Crystal & Space group & System & Method & Computed electronic band gap [eV] & measured \\
\hline
MgPb4SnS6 & P2/m & - & DFT-HSE06 & 0.5 & - \\
orthorhombic FeB$_4$(010) slab & - & t$_{film}$ = 5.3 Å & DFT (LDA) & 0.0 & bulk FeB4 (Pnnm): band gap 0 eV (a metal, no gap) \\
CaMgGe$_2$Si$_2$(11$\bar{2}$0) slab & R3m, rhombohedral & t$_{film}$ = 5.8 Å & DFT-PBEsol & 0.0 & - \\
CoNiGeSi(010) slab & Pmn2$_1$, orthorhombic & t$_{film}$ = 10.5 Å & optB86b-vdW & 0.0 & - \\
CaCdBr4 & P2/m & - & PBE+D3(BJ) & 3.0 & - \\
Zn$_3$Tl$_3$AlGa$_2$O$_{12}$ & Cm, monoclinic & - & HSE06@PBE & 2.0 & - \\
Mg$_4$ZnS$_5$(100) slab & C2/m, monoclinic & t$_{film}$ = 10.6 Å & DFT-PBE & 1.2 & - \\
In$_2$Te$_5$ & Cmc2$_1$, orthorhombic & sheet, 2 layers thick & HSE06@PBE & 1.4 & - \\
GeO & P4/nmm, tetragonal & - & HSEsol & 1.8 & - \\
xenotime YPO$_4$(110) slab & I4$_1$/amd, tetragonal & t$_{film}$ = 9.7 Å & PBE0 & 7.2 & bulk YPO4 (I41/amd): optical gap 8.55 eV (powder, 7 K, exciton peak in VUV luminescence excitation spectrum) \\
brookite (TiO$_2$) & - & (010) surface, t$_{film}$ = 13.8 Å & DFT-r2SCAN & 2.7 & bulk TiO2 (brookite, Pbca): band gap 3.2 eV (approximate) \\
WZ InAs(10$\bar{1}$0) slab & - & t$_{film}$ = 7.4 Å & DFT-PBEsol & 0.8 & InAs (wurtzite, P63mc): band gap 0.44 eV (nanostructure, 300 K, polarized photocurrent spectroscopy) \\
chalcopyrite ZnSnSb$_2$(110) slab & - & t$_{film}$ = 4.4 Å & HSEsol & 1.0 & bulk ZnSnSb2 (I-42d): band gap 0.4 eV \\
Sn$_3$GeO$_8$ & P2/m, monoclinic & - & DFT-HSE06 & 2.7 & - \\
beta-Sn3N4 & P63/m & (0001) surface, 6.9 Å film & DFT-r2SCAN & 0.3 & bulk Sn3N4 (γ, spinel, Fd-3m): band gap 1.55 eV \\
Pb3GeSe4 & I4/mmm & - & DFT-r2SCAN & 0.3 & - \\
ScGaN$_2$ & P3m1, trigonal & - & DFT-HSE06 & 3.5 & - \\
WMoTe$_3$S & - & sheet & DFT-PBE & 1.0 & - \\
KNaIn$_2$Te$_4$ & I422, tetragonal & - & HSE06@PBE & 1.6 & - \\
Zn$_3$GaAlN$_4$ & Cc, monoclinic & - & HSE06@PBE & 2.1 & - \\
Mg$_3$Cd$_5$S$_8$ & Pm, monoclinic & - & DFT-PBE & 1.9 & - \\
Na2BiSbO4 & C2 & - & DFT-HSE06 & 2.0 & - \\
Ga$_3$As$_2$Sb(100) slab & C2, monoclinic & t$_{film}$ = 18.5 Å & HSE06@PBE & 1.2 & - \\
SnGe$_2$Se$_2$Te(11$\bar{2}$0) slab & P3m1, trigonal & t$_{film}$ = 8.3 Å & HSE06@PBE & 1.2 & - \\